Simulation summary

Compound; Symmetry; System; Method; Remark; Result; measured
Ga2GeO5; Pnnm; cadmium incorporated on the gallium sublattice (Cd_{Ga}) (6-fold site), substituted fraction x = 1/8; HSEsol; doubtful; "calculated largest E_g near the Fermi energy 3.341 eV; total spin moment per cell 0.000 Bohr magnetons; largest local spin magnetic moment μ_spin 0.000 Bohr magnetons"; -
ZnSnSb2; I-42d; V substituting for Sn, 1 in 8; HISS; -; "calculated largest E_g near the Fermi energy 0.758 eV; total spin moment per cell 3 Bohr magnetons; largest local spin magnetic moment μ_spin 2.460 Bohr magnetons"; undoped ZnSnSb2 (I-42d): band gap = 0.4 eV
Ba4Bi2O; P2_1/m; -; r²SCAN; -; "calculated largest E_g near the Fermi energy 0.896 eV; calculated energy gap between occupied and unoccupied states 0.896 eV"; -
TiGeO4; I4_1md; -; DD-r2SCANH; -; "calculated largest E_g near the Fermi energy 3.591 eV; calculated energy gap between occupied and unoccupied states 3.591 eV"; -
NaGeP; P63mc; neutral Ge-on-P antisite, 24-atom cell; DFT-LDA; -; "calculated largest E_g near the Fermi energy 0.231 eV; calculated energy gap between occupied and unoccupied states 0.000 eV"; -
TlHgInCl6; P312; neutral native indium interstitial (In_{i}), 27 atoms/cell; GGA-PBEsol; -; "calculated largest E_g near the Fermi energy 0.974 eV; calculated energy gap between occupied and unoccupied states 0.097 eV"; -
Mg6VZnO8; P4/mmm; neutral O vacancy (next to 5 Mg and 1 Zn), 32-atom cell; r2SCAN+D3(BJ)-ATM; -; "calculated largest E_g near the Fermi energy 0.734 eV; calculated energy gap between occupied and unoccupied states 0.734 eV"; -
In6P5As; Pmm2; zinc incorporated on the indium sublattice (Zn_{In}) (site 4 of 4), substituted fraction x = 1/12; GGA-PBEsol; -; "calculated largest E_g near the Fermi energy 0.354 eV; calculated energy gap between occupied and unoccupied states 0.000 eV"; -